{"formula": "Li2AuCl3", "sg": "P-3m1", "xc": "PBE+D3", "calculated E_g^dir [eV]": 1.825}
{"formula": "LuCoMnO₄", "sg": "#160", "xc": "WC", "maximum site-projected spin moment [μ_B]": 3.652}
{"formula": "PtNiAl₃", "sg": "#156", "case": "external pressure of 16 GPa", "xc": "DFT (LDA)", "mean atomic volume [Å3/atom]": 13.3}
{"formula": "Ba₂Mn₂Sb₃Bi", "sg": "#71", "xc": "PET-OMat-S (machine-learned potential)", "remark": "without LO-TO splitting", "highest phonon wavenumber at q = 0 (without LO–TO splitting) [cm⁻¹]": 197}
{"formula": "ReMoO₆", "sg": "#129", "case": "(001) biaxial strain, ε = -3%", "xc": "DFT-PBE", "⟨σ_∥⟩ (tension positive) [GPa]": -11.17}
{"formula": "ZrMoN₂", "sg": "#123", "case": "same cell size and shape as ZrHfN₂", "xc": "DFT-PBEsol", "θ_D from elastic constants [K]": 536.7}
{"formula": "ZrSi₆C₇", "sg": "#160", "xc": "DFT-PBE", "m_e* [m_e]": 0.84}
{"formula": "ZrTiO₄", "sg": "#115", "case": "external pressure of 2 GPa", "xc": "PBE0", "calculated E_g^dir [eV]": 4.630, "experimental value": "ZrTiO4 (alloy, Pbcn) at ambient pressure: band gap = 3.65 eV (diffuse reflectance at room temperature)"}
{"formula": "Nb₂AlC MAX phase", "sg": "#194", "case": "external pressure of 3 GPa", "xc": "PET-MAD-S 1.6 (machine-learned potential)", "remark": "without LO-TO splitting", "highest phonon wavenumber at q = 0 (without LO–TO splitting) [cm⁻¹]": 627}
{"formula": "InGaS3", "sg": "C2/m", "case": "+1% biaxial strain in the (001) plane, other dimensions held", "xc": "DFT (r2SCAN)", "mean nearest-neighbour (NN) spacing [angstrom]": 2.347, "distance from indium to the closest atom in its first coordination shell [angstrom]": 2.565, "longest In bond length in the first coordination shell [angstrom]": 2.908}
{"formula": "RhAl2Ni", "sg": "P3m1", "xc": "DFT-PBE", "mass density [g/cm³]": 6.420, "mean nearest-neighbour (NN) spacing [angstrom]": 2.463, "length of lattice vector a [angstrom]": 2.814, "cell parameter along the c axis [angstrom]": 8.129, "average of the 12 shortest interatomic distances from the Al site [angstrom]": 2.730}
{"formula": "MgHgSeTe", "sg": "#156", "xc": "HSEsol", "calculated electronic band gap [eV]": 0.62}
{"formula": "Ta₂Nb₃N₅", "sg": "#166", "xc": "PET-OMat-S (machine-learned potential)", "stiffness matrix element C44 [GPa]": 148.6, "Poisson's ratio from the Hill-averaged bulk and shear moduli": 0.388, "longitudinal wave speed c_L in a polycrystal [km/s]": 5.865, "transverse sound velocity v_t of the polycrystalline aggregate [km/s]": 2.508, "θ_D from elastic constants [K]": 379.5}
{"formula": "cubic perovskite SrSnO₃", "case": "external pressure of 5 GPa", "xc": "rigid-ion Morse (force field)", "mean atomic volume [Å3/atom]": 13.1, "experimental value": "SrSnO3 (Pnma) at ambient pressure: volume = 13.07 Å³/atom (diffraction)"}
{"formula": "PdCoNi₆", "sg": "#123", "xc": "DFT-PBE", "net spin moment [μB/atom]": 0.76}
{"formula": "TiN", "xc": "DFT (LDA)", "K_0 [GPa]": 321, "experimental value": "bulk modulus = 292 GPa"}